DFT results

## Ba$_{2}$ZnP$_{2}$ (Ibam, #72)
the RPA on formation and cohesion (on PBEsol's orbitals) results
formation energy by the RPA: -1.06 eV per atom
cohesive energy by the RPA: 3.33 eV per atom

## L12 Pt$_{3}$Sn (Pm$\bar{3}$m, #221)
the RPA on formation and cohesion (on PBEsol's orbitals) results
remark: from white Sn
formation energy by the RPA: -0.45 eV per atom
experiment: formation enthalpy = -200 kJ/mol (give or take 0.022, at 298 K, by direct calorimetry)

## BaAl2S4 (Ama2)
the RPA on formation and cohesion (on PBEsol's orbitals) results
formation energy by the RPA: -1.75 eV per atom
cohesive energy by the RPA: 4.45 eV per atom

## PtAs$_{2}$ (Pa$\bar{3}$, #205)
the RPA on formation and cohesion (on PBEsol's orbitals) results
remark: from grey As
formation energy by the RPA: -0.58 eV per atom
experiment: formation enthalpy = -175.7 kJ/mol (powder, 298 K, torsion effusion decomposition pressures)